Calculated properties

BiSbO<sub>3</sub> in R-3, No. 148 | r2SCAN+rVV10 | average Bader volume of Bi: 18.7 Å3 | average Bader volume of Sb: 18.6 Å3 | average Bader volume of O: 13.6 Å3
(NH<sub>4</sub>)<sub>2</sub>Co(SO<sub>4</sub>)<sub>2</sub>·6H<sub>2</sub>O in P2<sub>1</sub>/c, No. 14 | r2SCAN+U+rVV10 | cell volume per atom: 8.5 Å^3/atom; vs measured: volume = 8.86 Å³/atom (298 K, diffraction)
rubidium potassium indium telluride (RbKIn2Te4) in #97 | r2SCAN+rVV10 | in-plane (ab) electron effective mass: 0.34 m₀ | c-axis electron effective mass: 0.27 m₀
intermetallic Mg<sub>2</sub>Cu<sub>3</sub>In in P6<sub>3</sub>/mmc, No. 194 | r²SCAN | Im ε<sub>inter</sub> at ħω = 3 eV: 11 | Im ε<sub>inter</sub> at ħω = 5 eV: 3.9
indium tantalum chloride In<sub>2</sub>Ta<sub>3</sub>Cl<sub>9</sub> in C2/m, No. 12 | r2SCAN+rVV10 | elastic stiffness C46: -0.8 GPa
strontium thulium rhenium oxide Sr<sub>2</sub>TmReO<sub>6</sub> in Fm-3m, No. 225 | r²SCAN | 450 nm reflectance: 13 % | 550 nm reflectance: 11 % | 633 nm reflectance: 9 % | 650 nm reflectance: 9 %
barium sulfide Ba<sub>2</sub>S in P4/nmm, No. 129 | r2SCAN+rVV10 | Ba 5p orbital occupancy per atom: 6.0 | normalized first moment of the occupied Ba 5p projected density of states about E<sub>F</sub>: -14.53 eV | S 3p orbital occupancy per atom: 5.5 | normalized first moment of the occupied S 3p projected density of states about E<sub>F</sub>: -3.71 eV
titanium iron ruthenium boride Ti<sub>9</sub>Fe<sub>2</sub>Ru<sub>18</sub>B<sub>8</sub> in P4/mbm, No. 127 | r²SCAN | Ti 3d projected DOS at the Fermi level (states/eV per Ti atom): 0.23 | Fe 3d projected DOS at the Fermi level (states/eV per Fe atom): 0.28 | Ru 4d projected DOS at the Fermi level (states/eV per Ru atom): 0.31 | B 2p projected DOS at the Fermi level (states/eV per B atom): 0.083
Hg<sub>2</sub>GeS<sub>4</sub> in I-4, No. 82 | r2SCAN shifted to the HSE06 gap | n<sub>⊥c</sub> (λ = 589 nm): 3.02 | refractive index for 589 nm light polarised parallel to the c-axis: 2.93
yttrium aluminum sulfide Y<sub>6</sub>Al<sub>3</sub>S<sub>14</sub> in P3, No. 143 | HSE06 | theoretical band gap in one spin channel: 3.49 eV
intermetallic La<sub>2</sub>Rh<sub>2</sub>Cd in P4/mbm, No. 127 | r²SCAN | average Bader charge of La: 1.36 e | average Bader charge of Rh: -1.20 e | average Bader charge of Cd: -0.31 e
actinium tantalum sulfide AcTaS<sub>4</sub> in I4<sub>1</sub>/amd, No. 141 | r2SCAN+rVV10 | V<sub>zz</sub>(S): 1.24 ×10²¹ V/m² | quadrupole asymmetry parameter for sulfur: 0.71 | magnitude of e²qQ/h at the S site: 2.08 MHz | max. NQR freq. (S): 1.12 MHz
Sn<sub>2</sub>SeBrCl in P2/c, No. 13 | r2SCAN+rVV10 | splitting of the top two valence bands: 1.10 eV
Bi<sub>2</sub>O<sub>2</sub>(C<sub>4</sub>O<sub>4</sub>) in C2/m, No. 12 | r2SCAN+rVV10 | electron effective mass: 2.70 m₀
thorium tin iodide ThSnI<sub>6</sub> in P-31c, No. 163 | r2SCAN+rVV10 | shortest Th–I bond length: 3.07 Å | shortest Sn–I bond length: 3.16 Å
francium thallium cobalt fluoride Fr<sub>2</sub>TlCoF<sub>6</sub> in Immm, No. 71 | r2SCAN+U | Tl 6s orbital occupancy per atom: 1.8 | occupied Tl 6s band center relative to the valence band maximum: -2.27 eV | Tl 6p orbital occupancy per atom: 0.5 | occupied Tl 6p band center relative to the valence band maximum: -4.12 eV | Co 3d orbital occupancy per atom: 6.6 | occupied Co 3d band center relative to the valence band maximum: -5.01 eV
intermetallic V<sub>6</sub>MnAl in Amm2, No. 38 | r²SCAN | bare plasma frequency ω<sub>pl</sub>: 3.08 eV | r.m.s. Fermi speed: 2.24 ×10⁵ m/s | ρ<sub>0λ</sub> product: 13.0 ×10⁻¹⁶ Ω m² | smallest principal plasma frequency: 2.66 eV | ħω_p (max): 3.58 eV | ρ × λ (best axis): 9.83 ×10⁻¹⁶ Ω m²
strontium iridium arsenide SrIr<sub>2</sub>As<sub>2</sub> in I4/mmm, No. 139 | r²SCAN (remark: metallic, and in good metals electrons carry most of the heat) | Pugh's ratio B/G: 3.28 | longitudinal sound velocity v<sub>L</sub>: 3.68 km/s | v<sub>t</sub>: 1.71 km/s | average sound velocity: 1.93 km/s | T<sub>D</sub>: 211 K | κ<sub>min</sub>: 0.53 W m⁻¹ K⁻¹
nickel platinum oxide NiPtO<sub>4</sub> in Cmmm, No. 65 | r2SCAN+U | net magnetic moment μ: 0.00 Bohr magnetons per atom
vacancy-ordered double perovskite Cs2WCl6 in Fm-3m | r2SCAN+U+rVV10 | magnitude of the spin contribution to the tungsten magnetic moment in the presence of SOC: 1.24 Bohr magnetons
intermetallic AgAuZn in P-6m2, No. 187 | r²SCAN | Im ε<sub>inter</sub> at ħω = 0.5 eV: 7.2 | Im ε<sub>inter</sub> at ħω = 0.75 eV: 42 | Im ε<sub>inter</sub> at ħω = 1 eV: 19 | Im ε<sub>inter</sub> at ħω = 1.25 eV: 9.0 | Im ε<sub>inter</sub> at ħω = 1.5 eV: 11 | Im ε<sub>inter</sub> at ħω = 2 eV: 12
potassium sodium thallium arsenide K<sub>2</sub>NaTlAs<sub>2</sub> in Ibam, No. 72 | r2SCAN+rVV10 | electron effective mass along [100]: 0.43 m₀ | conduction-band effective mass along b: 0.85 m₀ | c-axis electron effective mass: 0.90 m₀
CmTc<sub>2</sub>O<sub>8</sub> in P-3m1, No. 164 | r2SCAN+rVV10 | E<sub>f</sub>: -1.97 eV/atom
scandium rhodium silicide Sc<sub>3</sub>Rh<sub>2</sub>Si<sub>2</sub> in Pbcm, No. 57 | r²SCAN | magnetization: 0.035 T | spin polarisation P(E<sub>F</sub>): 1 %